First-principles data

rhombohedral Cu2Ni7Sc3 (R-3m, #166) by r²SCAN => absorptive part of the interband relative permittivity at 3 eV 11, absorptive part of the interband relative permittivity at 5 eV 8.4
tetragonal InZnLa6 (I4/mmm, #139) by r²SCAN => EFG tensor eigenvalue Vzz for Zn -2.51 ×10²¹ V/m², Zn quadrupolar asymmetry parameter ηQ 0.00, Zn NQCC (absolute value) 7.42 MHz, highest Zn NQR frequency 2.23 MHz, EFG tensor eigenvalue Vzz for In -3.04 ×10²¹ V/m², In quadrupolar asymmetry parameter ηQ 0.00
Y3Zn4Al7 (C2/m) by r²SCAN => density of electronic states at εF 0.38 per eV per atom
cubic neptunium sesquicarbide (I-43d, #220) by r²SCAN => 6d-projected electron count per Np site in the occupied bands 2.2, DOS-weighted average of E − EF over occupied Np 6d states -3.59 eV, 5f-projected electron count per Np site in the occupied bands 4.0, DOS-weighted average of E − EF over occupied Np 5f states -0.94 eV, 2p-projected electron count per C site in the occupied bands 2.9, DOS-weighted average of E − EF over occupied C 2p states -4.28 eV
monoclinic Pd2FeLa6 (P21/c, #14) by r²SCAN => enthalpy of formation -0.28 eV per atom
cubic Fe2TaSc (Fm-3m, #225) by r²SCAN => elastic stiffness constant C11 260 GPa, elastic stiffness constant C12 43.9 GPa, elastic stiffness constant C44 68.5 GPa
orthorhombic SnIn4Ca3 (Cmcm, #63) by r²SCAN => 5p-projected electron count per Sn site in the occupied bands 3.6, DOS-weighted average of E − EF over occupied Sn 5p states -2.27 eV
orthorhombic ReK3S4 (Cmc21, #36) by HSE => computed energy gap 1.73 eV
tetragonal Li4SBr2 (P4122, #91) by HSE => computed energy gap 4.19 eV
monoclinic In2CaBa2P4 (C2/m, #12) by r²SCAN+rVV10 => conduction-band effective mass 0.33 m_e
rhombohedral Rb6OBr4 (R-3c, #167) by r²SCAN+rVV10 => mh* (∥ c) 33 m_e
monoclinic TmTb2K3Se6 (C2/m, #12) by r²SCAN+rVV10 => effective hole mass parallel to a 0.49 m_e, effective hole mass parallel to b 0.50 m_e, mh* (⊥ ab plane) 3.0 m_e
tetragonal BiAu5Mn (P4/mmm, #123) by r²SCAN (remark: metallic, and in good metals electrons carry most of the heat) => Pugh's ratio B/G 4.64, compressional wave velocity 3.06 km s⁻¹, shear wave velocity 1.25 km s⁻¹, average speed of sound 1.42 km s⁻¹, Debye temperature θD 155 K, theoretical minimum κL 0.42 W/mK
Sr2Ni4Sn3Ge (P-4m2) by r²SCAN => Sr 4d PDOS at EF (states/eV/Sr atom) 0.43, Ni 3d PDOS at EF (states/eV/Ni atom) 0.60, Sn 5s PDOS at EF (states/eV/Sn atom) 0.040, Sn 5p PDOS at EF (states/eV/Sn atom) 0.48, Ge 4s PDOS at EF (states/eV/Ge atom) 0.038, Ge 4p PDOS at EF (states/eV/Ge atom) 0.38
triclinic dysprosium disilicate (P-1, #2) by HSE (remark: 4f levels left out) => computed energy gap 6.47 eV
A-site-ordered perovskite Ru4Cu3NaO12 by r²SCAN+U => cell volume per atom 10.1 A^3/atom [experimental value: volume 10.16 Å³/atom (diffraction)]